Compound; Space group; Case; Functional; Result; observed
orthorhombic Al2Ni2ZrHf; No. 38; (001)-plane biaxial strain: -1%; DFT-PBEsol; "density of states within about 0.4 eV of the Fermi level 0.513 states/eV per atom; energy relative to the unstrained cell 2.621 meV/atom; mean in-plane stress, positive in tension -2.781 GPa"; -
Ga6PAs5; P3m1; +2.4% biaxial strain in the (10-10) plane; DFT-PBEsol; "energy relative to the unstrained cell 11.46 meV/atom; mean in-plane stress, positive in tension 3.457 GPa"; -
indium(II) telluride; -; ultrathin sheet; HSE06@PBE; theoretical smallest direct gap 2.345 eV; -
α-germanium(II) selenide; No. 62; (100)-plane biaxial strain: -1.6%; GLLB-SC; theoretical smallest direct gap 1.118 eV; unstrained GeSe (Pnma): smallest direct gap = 1.15 eV (single crystal, room-temperature absorption)